| Crystal | Symmetry | System | Functional | Remark | Volume [Å³/atom] | expt. |
|---|---|---|---|---|---|---|
| MgPb₃S₄ | R3̄m | - | PET-OMAD-S (machine-learned potential) | - | 24 | - |
| YbRuS₃ | Pnma | - | SevenNet-0 (machine-learned potential) | doubtful: it relaxed to a cell whose proportions differ from the given one's by over 8% | 17 | - |
| Hg₂Zn₃Se₄Te | R3m | - | SOGGA | - | 26 | - |
| Sr₂CoGe | R3m | -2% strain applied along the [0001] axis | PBEsol+SOC | - | 29 | - |
| NaAuS₂ | Cmcm | - | r2SCAN | - | 25 | - |
| carbon diselenide | P4₂/mnm | - | r2SCAN+D3(BJ) | - | 31 | - |
| C₅H₆N₂S₄ | P1̄ | at p = 6 GPa | rVV10 | - | 10 | - |
| Fe₅Pt₂PdNi₂ | P4/mmm | - | MACE-MPA-0 (machine-learned potential) | - | 13 | - |
| Ta2Au | I4/mmm | - | r2SCAN | - | 18 | - |
| Mn2Pd3Al | P4mm | no spin | PBEsol | - | 13 | - |
| CdSr2IrO5 | Immm | - | r2SCAN | - | 15 | - |
| FeCo₂Ir₂ZnGa₂ | P4̄m2 | - | PBEsol | - | 13 | - |
| Co₈Ge | I4/mmm | - | PET-OMat-S (machine-learned potential) | - | 11 | - |
| La₉Mn₂Sn₃ | P3̄m1 | - | PET-OMat-S (machine-learned potential) | - | 30 | - |
| Ga₂S₂Te | I4₁md | -0.5% strain applied along the [100] axis | r2SCAN | - | 26 | - |
| In6AlP5Sb2 | R3m | - | PET-OMAD-S (machine-learned potential) | - | 27 | - |
| Ta₂SiGe | Pmc2₁ | - | PET-OMat-S (machine-learned potential) | - | 16 | - |
| Fe₂NiB | I4̄ | - | r2SCAN | - | 10 | - |
| Y2V2O7 | Fd-3m | +1.5% biaxial strain in the (111) plane | r2SCAN | - | 12 | - |
| Nb₄Ir₃Pt | P2/m | at p = 2.5 GPa | SG4 | - | 15 | - |
| Li₆PO₅Br | F4̄3m | (001)-plane biaxial strain: +0.5% | r2SCAN | - | 11 | - |
| CoGa₂O₆ | Pnnm | ISPIN = 1 | r2SCAN | - | 10 | - |
| CsPH | C2/m | - | PET-MAD-S 1.6 (machine-learned potential) | - | 28 | - |
| CuGaOSe | P3m1 | - | PBEsol | - | 17 | - |
| SnGe2C3Si2 | P1 | +2.4% biaxial strain in the (001) plane | N12 | - | 14 | - |
| Rh₄Sb₄SeS₃ | R3 | - | r2SCAN | - | 19 | - |
| BaSr₂Sc₄O₉ | R3̄m | - | PBEsol | - | 14 | - |
| PdCuAuIn | Pmmm | at p = 1.5 GPa | PBEsol | - | 16 | - |
| Cu₇Pd₂ | P3̄1m | - | PET-OMat-S (machine-learned potential) | - | 13 | - |
| C₆H₄ClN₃ | P1̄ | - | r2SCAN+D3(BJ) | - | 10 | volume 10.63 Å³/atom (100 K, diffraction) |
| Mg6Zn3HgS2Te8 | Cm | -2% biaxial strain in the (100) plane | PET-MAD-S 1.6+D3(BJ) (machine-learned potential) | - | 29 | - |
| Nb5CuAl4 | P4/mmm | - | PET-OMat-S (machine-learned potential) | - | 17 | - |